Calculated properties

akimotoite (magnesium metasilicate) / rigid-ion Morse (force field) / bulk modulus B: 190 GPa; vs expt.: bulk modulus = 210 GPa (ilmenite)
trigonal MgCdMnO3 (magnesium cadmium manganese oxide) (No. 156), constrained to the MgCdZnO3 lattice / PW91 / D(E) averaged from about 0.4 eV below to about 0.4 eV above EF: 0.092 states/eV per atom / spin polarisation near the Fermi level: 60.33 % / maximum atom-resolved spin moment: 4.454 μ_B
trigonal ScMn2Sb2 (scandium manganese antimonide) (No. 164), (0001) biaxial strain, ε∥ = +2.4%, ε⊥ = 0 / PW91 / net magnetic moment μ: 0.00 μB per atom
HfRuTi2O8 (C2/m) / WC / net magnetic moment μ: 0.17 μB per atom
GaP (F-43m), on the lattice of GaAs / MACE-MPA-0 (machine-learned potential) / GH: 36.23 GPa / VRH Young's modulus: 84.59 GPa / elastic stiffness c11: 83.77 GPa / elastic stiffness c12: 21.68 GPa / elastic stiffness c44: 40.17 GPa / Hill-averaged Poisson ratio: 0.167; vs expt.: unstrained GaP (F-43m): shear modulus = 56.5 GPa, Young's modulus = 140 GPa, C12 = 63 GPa (293 K), Poisson's ratio = 0.244 (isotropic average of measured elastic constants); unstrained GaP (cubic ZnS structure, F-43m): C11 = 141.2 GPa; unstrained GaP (cubic, F-43m): C44 = 70.3 GPa
orthorhombic HFeS2 (No. 63) / LDA (remark: doubtful) / D(E) averaged from about 0.2 eV below to about 0.2 eV above EF: 0.750 states/eV per atom
TmNiB2 (Pnma) / PBE / a-axis lattice constant: 5.896 Å / unit-cell parameter b: 5.139 Å / unit-cell edge length c: 6.012 Å
rhombohedral ScInO3 (scandium indium oxide) (No. 161), at 9 gigapascals / PBEsol / cell volume per atom: 11.6 Å3/atom